Compound; Symmetry; Case; Theory; Volume [Å^3/atom]; expt.
Zn₇S₄Se₃; R3m; R3m atomic arrangement with 43% mixed pairs; Stillinger-Weber (force field); 21; -
Hf2ZrNbN4; Cmmm; -1.5% uniaxial strain along [001]; GGA-PBEsol; 11; -
Li; Fm-3m; +2% biaxial strain in the (111) plane; PET-MAD-S 1.6 (machine-learned potential); 22; unstrained Li (Fm-3m): volume = 21.35 Å³/atom (diffraction)
CeLaZn₄; Imm2; +0.75% (001) biaxial strain; GGA-PBEsol; 21; -
TeSe; P3₂21; -; LDA; 27; -
HfZrTi₂O₈; Cmm2; +1% strain applied along the [100] axis; PET-MAD-S 1.6 (machine-learned potential); 12; -
A15-type V₃Ge; -; -; rVV10; 14; volume = 13.55 Å³/atom (diffraction)
ordered Zr₀.₅Ti₀.₅O₂; P4̄m2; external pressure of 2.5 GPa; LDA; 10; -